Simulation summary

r2SCAN predicts that LuAgSe<sub>2</sub> (P3m1) has an average volume per atom of 25.6 Å3/atom.
r2SCAN gives LiBF<sub>4</sub> (lithium tetrafluoroborate) (I-4) an average volume per atom of 14.7 Å3/atom. When LiBF4 (P3121) is measured, the volume is 12.67 Å³/atom (200 K, diffraction).
r2SCAN predicts that ZnHfN2 (Pmc21) has an average volume per atom of 13.3 Å3/atom.
r2SCAN gives ScHfIr<sub>8</sub> (P4/m) an average volume per atom of 15.2 Å3/atom.